- trigonal CaLa2Se3 in P-3m1: DFT-PBEsol formation energy per atom -2.02 eV atom⁻¹
- cubic Zr3GeO8 in P-43m, using the Zr3SnO8 cell parameters: evGW0@r2SCAN calculated band-gap energy 5.76 eV
- Zr2SnS3Se3 in P3m1: r2SCAN+D3(BJ) min. optical phonon freq. at Γ (imag. as negative) 22.47 1/cm
- cubic Sc3BSn in Pm-3m: PET-OMAD-S (machine-learned potential) bulk modulus B 84 GPa
- hexagonal MnCuGa in P6_3/mmc, (11-20) in-plane biaxial strain of +2.4%, no out-of-plane cell relaxation: DFT-PBEsol magnetic moment per atom 0.99 μB/atom
- trigonal MgCd2Zn5Se8 in P3m1: DFT-PBEsol elastic tensor component C33 108.7 GPa, elastic tensor component C44 17.05 GPa, VRH Poisson's ratio 0.337, longitudinal wave speed cL in a polycrystal 4.072 km/s, polycrystalline transverse sound velocity 2.018 km/s, θD from elastic constants 233.1 K
- Ta2WN3 in P-62c: PET-OMat-S (machine-learned potential) bulk modulus B 322 GPa
- orthorhombic LaPtGa2Al in Imm2: SevenNet-l3i5 (machine-learned potential) bulk modulus B 88 GPa
- tetragonal Mg3NiPd2 in P4/mmm: DFT-PBEsol V/N 14.9 Å3/atom
- tetragonal TaMo2W3 in P4/mmm: DFT-HSE06 bulk modulus B 296 GPa
- triclinic H2AlBr5 in P1: r2SCAN+D3(BJ) min. optical phonon freq. at Γ (imag. as negative) 31.37 1/cm
- rhombohedral BaSnF6 in R-3m, [11-20] axis strained uniaxially by -1%: DFT-r2SCAN a 7.526 Å, c-axis length 7.428 Å, ρ_calc 5.097 g cm⁻³, ⟨dNN⟩ 2.070 Å, shortest Sn–neighbor distance in the first coordination shell 1.970 Å, longest Sn–neighbour distance in the first coordination sphere 1.972 Å
- rhombohedral Pb3CdS4 in R-3m: PET-MAD-S 1.6 (machine-learned potential) bulk modulus B 61 GPa
- cubic NaBaBi in F-43m: PBEsol+D3(BJ) (remark: doubtful) directionally averaged hole effective mass (harmonic mean) 0.857 mₑ
- trigonal Sn4SSe7 in P3m1: r2SCAN+D3(BJ) electron band mass 0.35 mₑ
- trigonal Zr6CN5 in P-3m1, using the Ti6CN5 cell parameters: DFT-r2SCAN e-ph resistivity at 300 K (I ∥ ab) 7.059 uOhm cm, 300 K lattice-scattering resistivity along c 8.829 uOhm cm, electron-phonon coupling strength λ 0.511, conduction-electron mean free path at 300 K 11.24 nm
- monoclinic CsPdCl3 in C2/m: DFT-PBEsol calculated band-gap energy 1.52 eV
- rock salt CaO in Fm-3m: DFT-HSE06 calculated band-gap energy 5.32 eV; vs measured: band gap 7.0 eV
- tetragonal TaN in I4_1md, (001) biaxial strain, ε = +2.4%: WC calculated band-gap energy 0.60 eV; vs measured: unstrained TaN (ε, hexagonal B35): band gap 0 eV (a metal, no gap)
- CdAl4As4Te in R3m: SCAN electron band mass 0.34 mₑ
- cubic CaTiF6 in Fm-3m: DFT-r2SCAN (remark: without LO-TO splitting) highest phonon wavenumber at q = 0 (without LO–TO splitting) 655 1/cm
- rhombohedral Ga2Se2Te in R-3m, (0001) biaxial strain, ε = +1%: rVV10 V/N 25.0 Å3/atom; vs measured: unstrained Ga2Se2Te (I41md): volume 28.26 Å³/atom (diffraction)
- monoclinic HgPb2ZnTe4 in C2/m: DFT-HSE06 V/N 30.6 Å3/atom
- InMnGaF6 in P312, -3% biaxial strain in the (0001) plane: DFT-HSE06 (remark: doubtful: two programs disagree under PBEsol) c-axis length 6.173 Å, ⟨dNN⟩ 2.021 Å, shortest F–neighbor distance in the first coordination shell 1.896 Å, out-of-plane strain normal to (0001) 3.437 %
- tetragonal Ba2Cu2MnO2Se2 in I4/mmm: DFT-PBEsol min. optical phonon freq. at Γ (imag. as negative) 37.72 1/cm
- orthorhombic Fe2SnPb in Imm2: BEEF-vdW density of states N(E) averaged over approximately EF ± 0.4 eV 0.732 states/eV per atom, spin polarization ratio near the Fermi energy -25.54 %, highest spin moment of any atom 2.383 μB
- tetragonal BaMgTiSe4 in P4/nbm: DFT-r2SCAN electron band mass 1.68 mₑ
- tetragonal V2CO in P4/mmm: DFT-PBEsol (remark: not the ground state) V/N 8.8 Å3/atom
- tetragonal SrCa2Zn in P4mm: DFT-HSE06 (remark: without LO-TO splitting) highest phonon wavenumber at q = 0 (without LO–TO splitting) 148 1/cm
- monoclinic Ba2Ca2SiGeTe8 in Pm: GAM electron band mass 0.52 mₑ
- triclinic AlGaNP in P1: PET-MAD-S 1.6 (machine-learned potential) (remark: without LO-TO splitting) highest phonon wavenumber at q = 0 (without LO–TO splitting) 685 1/cm
- orthorhombic BaLaAuS3 in Cmcm, using the BaLaAgS3 cell parameters: DFT-PBEsol calculated lowest direct bandgap 1.717 eV